According to DFT (r2SCAN), orthorhombic AgTlS (space group Pnma) has a lattice parameter a of 9.238 Å, a b-axis lattice constant of 4.401 Å and a unit cell dimension c of 7.178 Å.
According to DFT (PBEsol), hexagonal TaAu5 (space group P-62m) has an electronic density of states near the Fermi level (within about 0.2 eV) of 0.370 states/eV per atom, a G_VRH of 52.73 GPa, an E_Hill of 145.2 GPa, a single-crystal elastic constant C11 of 295.8 GPa, a single-crystal elastic constant C12 of 170.3 GPa and a single-crystal elastic constant C13 of 137.5 GPa.
At the TASK level, Fe substituting for Ga (site 3 of 3) in Ga3Al4N7 (space group Cm) (1 in 6) shows a net spin magnetic moment per cell of 5 μB and a maximum atom-resolved spin moment of 4.013 μB.
According to r²SCAN+rVV10, Cd incorporated on the Ag sublattice (CdAg) in monoclinic AgCrP2S6 (space group P2/c) (1/4 substitution) (remark: not the ground state) has a substitution energy of -0.6 eV.
At the hybrid DFT (HSE06) level, Sb5Se8 (space group F-43m) shows a calculated VBM–CBM gap of 0.0 eV.
At the DFT (r2SCAN) level, the (010) face of monoclinic OsBiSe (space group P21/c) (film 12.8 angstroms in thickness) shows a calculated lowest direct bandgap of 0.473 eV.
At the r²SCAN+SOC level, Bi incorporated on the Sb sublattice (BiSb) in orthorhombic Pd5Cu2Sb (space group Fmmm) (1/4 substitution) (remark: doubtful: it includes the strain energy of another functional's geometry) shows a substitution energy of 1.0 eV.
At the DFT (r2SCAN) level, tetragonal Y3Zn2Ga (space group P4/mmm) shows a V/N of 23 Å³/atom.
At the rSCAN level, tetragonal OsAl2 (space group I4/mmm) shows a V/N of 14 Å³/atom.
At the hybrid DFT (HSE06) level, tetragonal NaLuO2 (space group I41/amd) shows a lattice parameter a of 4.539 Å, a unit cell dimension c of 10.11 Å, a crystal density of 7.329 g/cm3, an average nearest-neighbor distance ⟨dNN⟩ of 2.252 Å and an average distance from O to its 5 nearest neighbors of 2.278 Å.
At the DFT (PBEsol) level, tetragonal Li4Ti4Pt4Al3Ga (space group I4mm) shows an E_form of -0.5 eV atom⁻¹.
At the PET-MAD-S 1.6+D3(BJ) (machine-learned potential) level, a neutral Hf-site vacancy (VHf) (site 1 of 2) in monoclinic Hf2Se3 (space group P21/m) (supercell size: 30 atoms, chemical potential limit: Se-rich) shows a formation enthalpy of -1.7 eV.
At the DFT (PBEsol) level, orthorhombic Ge2Te2S (space group Cmc21) shows a lattice parameter a of 3.847 Å, a b-axis lattice constant of 22.92 Å, a unit cell dimension c of 5.624 Å, a crystal density of 5.794 g/cm3, an average nearest-neighbor distance ⟨dNN⟩ of 2.590 Å and a minimum interatomic distance of 2.397 Å.
At the HISS level, YbMn2Ge2 (space group I4/mmm) shows an electronic density of states near the Fermi level (within about 0.2 eV) of 0.273 states/eV per atom, a spin polarization ratio near the Fermi energy of 16.50 % and a maximum atom-resolved spin moment of 3.836 μB. In experiments on it, the ordered moment is 3.03 μB (powder, for Mn, 10 K, neutron diffraction).
At the DFT (PBEsol) level, Ge incorporated on the Si sublattice (GeSi) in cubic Sc3SiC (space group Pm-3m) (1/7 substitution) shows an electronic density of states near the Fermi level (within about 0.4 eV) of 0.429 states/eV per atom.
At the PET-MAD-S 1.6 (machine-learned potential) level, AgCu2Al2 (space group P4/mbm) (remark: without LO-TO splitting) shows a highest phonon wavenumber at q = 0 (without LO–TO splitting) of 345 cm⁻¹.